1. Sn2TiZrS8, ultrathin sheet: DFT (r2SCAN) valence band maximum below the vacuum level 6.80 eV
2. Zn5NiO6 (space group P3m1), +1% isotropic strain within the (0001) plane: CHGNet 0.3.0 (machine-learned potential) E_strained − E_unstrained 1.355 meV per atom, avg. in-plane stress (+ = tension) 1.763 GPa
3. AlInSc3N5 (space group C2/m): DFT-PBE calculated density 5.120 g/cm^3, average nearest-neighbour interatomic distance 2.177 angstrom, unit-cell parameter a 5.496 angstrom, unit cell dimension b 15.72 angstrom, cell parameter along the c axis 5.521 angstrom, conventional-cell β 109.5 °
4. AlGaIn2O6 (space group R3), +2.25% axial strain in the [0001] direction: DFT-PBE unit-cell parameter a 5.206 angstrom, cell parameter along the c axis 14.55 angstrom, calculated density 6.161 g/cm^3, average nearest-neighbour interatomic distance 1.989 angstrom, d_min(In–first shell) 2.132 angstrom, largest In–ligand distance in the first coordination shell 2.339 angstrom
5. VTi2HfO8 (space group Pmmm), -2% axial strain in the [001] direction: CHGNet 0.3.0 (machine-learned potential) mean atomic volume 11.0 Å³/atom
6. tetragonal WO3 (space group P4/nmm), under biaxial strain of +1.6% in the (001) plane, other dimensions fixed: WC E_strained − E_unstrained 12.43 meV per atom, avg. in-plane stress (+ = tension) 8.596 GPa
7. Co12WNbTa2 (space group I4/mmm), +1.6% isotropic strain within the (001) plane: DFT-PBEsol strain perpendicular to the (001) plane -1.476 %
8. PdZrP2 (space group P4/nmm): DFT-PBEsol mean density of states in a window of roughly ±0.2 eV centred on E_F 0.528 states/eV per atom
9. MoWS2Se2 (space group P3m1), under +1.2% shear between [11-20] and [0001]: GFN1-xTB (tight binding) E_strained − E_unstrained 0.080 meV per atom, shear stress σ_s 0.119 GPa
10. CuC6 (space group P6/mmm): DFT-PBEsol mean atomic volume 8.6 Å³/atom
11. Hg6SSe5 (space group P3m1): DFT-PBE mean atomic volume 30.2 Å³/atom
12. Mn2Th (space group P63/mmc), NSP calculation: DFT-PBEsol mean density of states in a window of roughly ±0.4 eV centred on E_F 1.862 states/eV per atom, total energy relative to the ferromagnetically initialized calculation 95.54 meV per Mn atom
13. Ti3N2O3 (space group Cm), +0.5% isotropic strain within the (010) plane: DFT (r2SCAN) hole effective mass m_h* harmonically averaged over directions 1.037 m_0, E_strained − E_unstrained 0.451 meV per atom, avg. in-plane stress (+ = tension) 1.564 GPa
14. CoFe (space group Pm-3m): WC mean density of states in a window of roughly ±0.2 eV centred on E_F 0.684 states/eV per atom, spin polarisation near the Fermi level -58.93 %, largest local magnetic moment (spin contribution) 2.756 μ_B [experimental value: ordered moment 2.8 μB (for Fe, ordered alloy, approximate, neutron diffraction and magnetization)]
15. Fe (space group Fm-3m): DFT-PBE (remark: doubtful) mean atomic volume 10.3 Å³/atom [experimental value: volume 11.58 Å³/atom (diffraction)]
16. hexagonal FeTe (space group P63/mmc), -0.5% axial strain in the [0001] direction: MACE-MPA-0 (machine-learned potential) mean atomic volume 18.5 Å³/atom [experimental value: unstrained FeTe (P63/mmc): volume 17.67 Å³/atom (diffraction)]
17. stage-2 LiC12, +2.4% axial strain in the [1-100] direction: PBE+D3(BJ) mean density of states in a window of roughly ±0.4 eV centred on E_F 0.130 states/eV per atom, E_strained − E_unstrained 14.17 meV per atom, σ_uniaxial (tensile > 0) 21.89 GPa
18. LaNi2Si3 (space group P6/mmm), +2.4% biaxial strain in the (0001) plane: DFT-PBE theoretical E_gap 0.00 eV
19. alpha-MoCl3 (space group C2/m), -2.4% biaxial strain in the (001) plane: rVV10 mean atomic volume 22.0 Å³/atom [experimental value: unstrained MoCl3 (C2/m): volume 22.22 Å³/atom (diffraction)]
20. Al3In2Sb2As3 (space group R3m), under an applied pressure of 2 GPa: hybrid DFT (HSE06) theoretical E_gap 0.39 eV
21. AuYOTe (space group P3m1): MACE-MPA-0 (machine-learned potential) softest optical mode frequency at q = 0 (negative if unstable) 10.04 cm^-1
22. Cr3Li2O7 (space group P21/m): PBE+U total magnetic moment per atom 0.50 μB per atom
23. FeMoPPb (space group Pm): DFT-PBE ΔH_f 0.04 eV per atom
24. AuSn2 (space group Fm-3m), on the lattice of IrSn2: CHGNet 0.3.0 (machine-learned potential) elastic stiffness coefficient c11 151.5 GPa, elastic stiffness coefficient c12 141.4 GPa, elastic stiffness coefficient c44 -9.74 GPa